First-principles data

In the lab, ScS (Fm-3m) shows a resistivity of 20 μΩ cm (300 K). When rock-salt ScS in Fm-3m is calculated with DFT (r2SCAN), the room-temperature resistivity is 33.1 μΩ-cm. We ran DFT (r2SCAN) on the barium platinum nitride BaPtN in P4₂/mmc and found that its room-temperature resistivity is 6.2 μΩ-cm. When CaNiCu3Al in Amm2 is calculated with DFT (r2SCAN), the room-temperature resistivity is 11.4 μΩ-cm. We ran DFT-PBEsol on the nickel hydride NiH in Fm3̄m and found that its room-temperature resistivity is 4.2 μΩ-cm. We ran DFT (r2SCAN) on the Ni-Cu-Sn compound NiCuSn₂ in P6₃/mmc and found that its room-temperature resistivity is 8.3 μΩ-cm. Measurements on CTa2 (P-3m1) find a resistivity of 49 μΩ cm (293 K). When anti-CdI2-type CTa₂ is calculated with DFT (r2SCAN), the room-temperature resistivity is 14.0 μΩ-cm. We ran DFT (r2SCAN) on the sodium calcium copper antimonide NaCaCu₂Sb₂ in P3̄m1 and found that its room-temperature resistivity is 14.0 μΩ-cm. When CeRh in Cmcm is calculated with DFT (r2SCAN), the room-temperature resistivity is 25.1 μΩ-cm.